Computed values

Q: What does r2SCAN give for wurtzite ZnS (No. 186)?
A: The lattice constant a is 3.805 Å, the lattice constant c is 6.244 Å, the density is 4.135 g/cm³ and the mean distance to the nearest neighbour is 2.333 Å.
When ZnS (P63mc) is measured, a = 3.81, c = 6.26 Å (wurtzite) and the density is 4.084 g/cm³ (wurtzite 2H, X-ray density).

Q: What does HSE06 give for an isolated sheet of ordered Mg₀.₅Cd₀.₅Cl₂ (+4% uniaxial strain in its plane, at right angles to a shortest lattice vector)?
A: The calculated band gap is 5.66 eV.

Q: What does LDA give for AgTaNbMo3 (Cmm2)?
A: The density is 11.64 g/cm³, the mean distance to the nearest neighbour is 2.707 Å, the lattice constant a is 3.189 Å, the lattice constant b is 4.375 Å, the lattice constant c is 13.69 Å and the mean distance from the Ag site to its 14 nearest neighbours is 2.941 Å.

Q: What does PBE give for ordered Sn₀.₂Si₀.₈C (No. 119) (+1.12% shear strain between [110] and [001]) (remark: doubtful)?
A: The hole mass (harmonic mean over directions) is 0.529 m_e.

Task: estimate the PBEsol result for AuPt (No. 187) (+2.25% biaxial strain in the (0001) plane).
Answer: volume 16.3 Å³/atom

Task: estimate the SCAN result for In₄CN₃ (No. 221).
Answer: volume 12.9 Å³/atom

Task: estimate the PBEsol result for MnFe3 (R-3m) (+1% biaxial strain in the (11-20) plane) (remark: doubtful).
Answer: energy relative to the unstrained cell 3.012 meV/atom

Task: estimate the LDA result for ZnNaO₄ (No. 10) (+0.75% uniaxial strain along [010]).
Answer: density of states within about 0.2 eV of the Fermi level 0.719 states/eV per atom, energy relative to the unstrained cell 0.234 meV/atom and uniaxial stress, positive in tension 0.563 GPa

Task: estimate the PBEsol result for NiCuIrRu (No. 99).
Answer: resistivity times mean free path, ρλ (in the basal plane) 6.898 10⁻¹⁶ Ω m² and resistivity times mean free path, ρλ (along c) 15.21 10⁻¹⁶ Ω m²

Q: What does AM05 give for rock-salt BaS (Fm-3m) (+2% uniaxial strain along [110])?
A: The calculated smallest direct gap is 2.413 eV.
As measured, unstrained BaS (NaCl structure, Fm-3m) has a smallest direct gap of 3.94 eV (2 K, at X).

Task: estimate the SevenNet-l3i5 (machine-learned potential) result for ordered NiGe₀.₂₅Si₀.₇₅ (No. 6).
Answer: shear modulus (Hill average) 50.56 GPa and Young's modulus (Hill average) 138.3 GPa

Q: What does PBE give for ordered Ga₁.₅Al₀.₅O₃ (No. 146)?
A: The hole mass (harmonic mean over directions) is 1.472 m_e.

Task: estimate the SevenNet-l3i5 (machine-learned potential) result for L21 InAu₂Lu (+1.5% biaxial strain in the (001) plane).
Answer: energy relative to the unstrained cell 2.109 meV/atom and mean in-plane stress, positive in tension 1.095 GPa

Q: What does PBE give for GaInAsP (No. 25) (remark: doubtful: the gap is so narrow that the bands may be crossed or inverted)?
A: The calculated smallest direct gap is 0.078 eV.

Q: What does SevenNet-l3i5 (machine-learned potential) give for ordered Mg₀.₅Cd₀.₅S (No. 166) (-2.4% uniaxial strain along [11-20])?
A: The energy relative to the unstrained cell is 3.333 meV/atom and the uniaxial stress, positive in tension is -2.308 GPa.

Q: What does PBEsol give for ordered Ca₀.₂Sr₀.₈ (No. 166) (on the lattice of BaSr4)?
A: The calculated band gap is 0.00 eV.

Task: estimate the LDA result for K2PdC2 (P-3m1).
Answer: lowest optical phonon at the zone centre (negative if imaginary) 55.87 cm⁻¹

Task: estimate the GW (G₀W₀@PBE) result for TiC (No. 156).
Answer: calculated band gap 0.25 eV

Q: What does GW (G₀W₀@PBEsol) give for ScLaO₃ (No. 156)?
A: The calculated band gap is 5.45 eV.
Experimentally, ScLaO3 (Pnma) has a band gap of 6.0 eV (onset of optical conductivity).

Task: estimate the BLYP result for rock-salt LaAs (-1.5% biaxial strain in the (110) plane).
Answer: volume 30.7 Å³/atom
Measurements on unstrained LaAs (Fm-3m) find a volume of 29.09 Å³/atom (diffraction).

Q: What does PBEsol give for VBiK₄Cl₁₂ (No. 166) (remark: doubtful)?
A: The magnetic moment is 0.06 μB/atom.

Task: estimate the PBE result for CoFe2Ni (P4mm).
Answer: density 8.397 g/cm³, mean distance to the nearest neighbour 2.463 Å, lattice constant a 2.463 Å, lattice constant c 7.475 Å and mean distance from the Co site to its 12 nearest neighbours 2.507 Å

Task: estimate the HSE06 result for hexagonal FeSe (No. 194).
Answer: largest spin moment on one atom 3.525 μB

Task: estimate the LDA result for CdI2-type HfS₂ (-1% biaxial strain in the (0001) plane) (remark: without LO-TO splitting).
Answer: highest zone-center phonon 340 cm-1
Experimentally, unstrained HfS2 (1T, P-3m1) has a highest zone-centre phonon of 337.4 cm⁻¹ (single crystal, 300 K, Raman scattering).

Q: What does PET-MAD-S 1.6 (machine-learned potential) give for Ga₃Pb₃Ca₂ (No. 115)?
A: The bulk modulus is 41 GPa.

Task: estimate the HSE06@PBE result for Hf2Sn2SeS7 (P1) (+1.5% biaxial strain in the (001) plane) (remark: doubtful: the step to a band edge, which was taken from another method's bands, may not hold here).
Answer: calculated band gap 0.61 eV

Task: estimate the WC result for Fe₂BiScO₆ (No. 146) (spins ferromagnetic).
Answer: magnetic moment 0.60 μB/atom

Task: estimate the PET-OMAD-S (machine-learned potential) result for Ti₂CN (No. 166) (+2% biaxial strain in the (0001) plane).
Answer: energy relative to the unstrained cell 11.99 meV/atom and mean in-plane stress, positive in tension 9.643 GPa

Task: estimate the PBE+D3(BJ) result for ordered Ge₂.₅Si₀.₅N₄ (No. 166).
Answer: electron effective mass 0.43 m_e

Task: estimate the r2SCAN result for Ag2Se (P212121) (+1.5% biaxial strain in the (001) plane).
Answer: lattice constant a 4.516 Å, lattice constant b 7.174 Å, lattice constant c 7.482 Å, density 8.075 g/cm³, mean distance to the nearest neighbour 2.663 Å and shortest distance from Ag to its first shell of neighbours 2.657 Å
Experimentally, Ag2Se (P212121) has a = 4.35, b = 7.075, c = 7.769 Å (powder X-ray diffraction, on the paper's own axes). Experimentally, unstrained Ag2Se (orthorhombic, P212121) has a density of 8.2 g/cm³.

Q: What does PBE give for Ru₂SrPbO₆ (No. 225) (at 6 GPa) (remark: doubtful: the run may have ended in a false, metastable or unconverged electronic or spin state)?
A: The density of states within about 0.2 eV of the Fermi level is 1.029 states/eV per atom and the largest spin moment on one atom is 0.000 μB.

Q: What does r2SCAN give for β′-MoO3 (P21/c) (+0.5% biaxial strain in the (001) plane)?
A: The volume is 13.5 Å³/atom.
When unstrained MoO3 (P21/c) is measured, the volume is 13.34 Å³/atom (diffraction).